DFT results

compound, space group, case, experimental value, functional, V/N [Å^3/atom]
bixbyite Ga2O3, -, under 6 GPa pressure, "Ga2O3 (C2/m) at ambient pressure: volume = 10.44 Å³/atom (273 K, diffraction)", r2SCAN+D3(BJ), 10
SrPdAg4, P-6m2, -, -, PBEsol, 20
LaCoGa5, #123, -, -, vdW-DF2, 22
WNbC2, #25, -, -, MACE-MPA-0 (machine-learned potential), 11
Al4N2PAs, #121, -, -, HSE06, 15
Mg5ZnTe6, #162, -2% [0001] uniaxial strain, -, HISS+SOC, 25
ordered Hf0.5Ti0.5SeTe, #164, +0.5% [11-20] uniaxial strain, -, HSE06+D3(BJ), 24
NbAu3, #59, -, -, PET-OMat-S (machine-learned potential), 18
Sn2Cd3SSe4, #160, -, -, HSE06, 24
BaCdOSe, P63mc, -, -, r²SCAN, 25
YZnGa, #186, under 8 GPa pressure, -, PET-OMAD-S (machine-learned potential), 18
Ca2PdNiZn, #44, -, -, r2SCAN+rVV10, 20